DFT results

r2SCAN+U predicts that the (110) surface of clinopyroxene CaMnSi2O6 has an ionization potential of 5.93 eV.

r2SCAN+rVV10 gives the (131) surface of Pr3GaTe2 (praseodymium gallium telluride) (C2/m) a work function φ of 3.52 eV.

rev-vdW-DF2 predicts that Bi2OS2 (P4/nmm) has a ΔHf of -0.75 eV per atom.

DFT (LDA) predicts that antimony telluride (R-3m) has a ΔHf of -0.12 eV per atom. In experiments on it, the formation enthalpy is -59.05 kJ/mol (powder, 298 K, EMF with glycerol electrolyte).

DFT-r2SCAN gives the (102) surface of Sr2Au3Bi (Fmmm) a surface energy per unit area of 0.54 J m⁻².

DFT-r2SCAN gives the (110) surface of magnesium tantalate (P42/mnm) an ionization potential of 7.95 eV.

r2SCAN, static, by perturbation theory predicts that SmP3O9 (C2221) has a maximum static SHG coefficient for parallel polarizations of 0.40 pm/V and a static Kurtz–Perry effective NLO coefficient dKP of 0.29 pm/V.

DFT-r2SCAN predicts that the Au-Zn compound AuZn2 (I4/mmm) has a ΔHf of -0.17 eV per atom.